Computed values

With PBEsol, we obtain for PrMg6Ca in No. 187 a mean atomic volume of 26.0 Å^3/atom.

Calculations on Ag2CaLi2As2 in No. 166 (under uniaxial strain of -0.75% in the [0001] direction) with PBEsol yield a mean atomic volume of 18.0 Å^3/atom.

Calculations on CaRu2S5O in Cm (-1% uniaxial strain along [100]) with CHGNet 0.3.0 (machine-learned potential) yield a mean atomic volume of 17.0 Å^3/atom.

Calculations on Pt2Nb3Ta3 in No. 25 with PET-OMat-S (machine-learned potential) yield a mean atomic volume of 17.5 Å^3/atom.

In the lab, unstrained PbSnO3 (Fd-3m) shows a volume of 15.39 Å³/atom (diffraction). With rMS-RPBEl, we obtain for lead metastannate in No. 140 (biaxially strained by +0.75% in the (001) plane) a mean atomic volume of 14.0 Å^3/atom.

Calculations on PbCdCu2S3Te in No. 8 with PET-OMat-S (machine-learned potential) yield a mean atomic volume of 24.7 Å^3/atom.

Calculations on Al2Ga2Y3N7 in No. 160 with HSE06 yield a mean atomic volume of 11.2 Å^3/atom.

With optB88-vdW, we obtain for SnGe2SSe2 in No. 156 a mean atomic volume of 25.3 Å^3/atom.

With PBEsol, we obtain for Cu9Se8 in No. 225 a mean atomic volume of 18.3 Å^3/atom.

As measured, MnB4 (C2/m) has a volume of 7.33 Å³/atom (diffraction). Calculations on manganese tetraboride in No. 71 with HISS yield a mean atomic volume of 7.1 Å^3/atom.

Calculations on Ni4PtRuSi6 in No. 25 with HISS+SOC yield a mean atomic volume of 11.9 Å^3/atom.

Calculations on La2Cu3Al4Ge in P-4m2 with PET-OMat-S (machine-learned potential) yield a mean atomic volume of 19.2 Å^3/atom.

In the lab, InTe (Fm-3m) shows a volume of 29.22 Å³/atom (diffraction). Calculations on rock-salt indium monotelluride with N12-SX yield a mean atomic volume of 29.5 Å^3/atom.

Measurements on C4H10N2O4 (P212121) find a volume of 8.11 Å³/atom (diffraction). With HSE06+D3(BJ), we obtain for C4H10N2O4 in P212121 a mean atomic volume of 7.8 Å^3/atom.

With SevenNet-0 (machine-learned potential), we obtain for Ge7C in Pm (remark: doubtful: it relaxed to a cell whose proportions differ from the given one's by over 8%) a mean atomic volume of 19.8 Å^3/atom.

With PBEsol, we obtain for NiCoSi2 in No. 4 a mean atomic volume of 10.8 Å^3/atom.

With r²SCAN, we obtain for Ag2Au6Mn in No. 12 (biaxially strained by +2.4% in the (100) plane) a mean atomic volume of 17.6 Å^3/atom.

With r²SCAN, we obtain for Al5Co4Ru in No. 65 (biaxially strained by -2.4% in the (001) plane) a mean atomic volume of 11.4 Å^3/atom.

With r²SCAN, we obtain for MnHf2CrZr2 in No. 63 a mean atomic volume of 18.6 Å^3/atom.

Calculations on AlScBr6 in No. 225 with HSE06 yield a mean atomic volume of 33.8 Å^3/atom.

In experiments on unstrained MnCuO2 (C2/m), the volume is 11.38 Å³/atom (diffraction). Calculations on MnCuO2 in No. 2 (under uniaxial strain of +1% in the [100] direction) with PET-OMat-S (machine-learned potential) yield a mean atomic volume of 12.2 Å^3/atom.

With PET-OMat-S (machine-learned potential), we obtain for W4AgRhAl6 in P-3m1 a mean atomic volume of 15.0 Å^3/atom.

Calculations on TaPt2S6 in No. 12 with rVV10 yield a mean atomic volume of 20.7 Å^3/atom.

With r²SCAN, we obtain for Ti3Sr2BaO9 in No. 123 (biaxially strained by +1% in the (100) plane) a mean atomic volume of 12.4 Å^3/atom.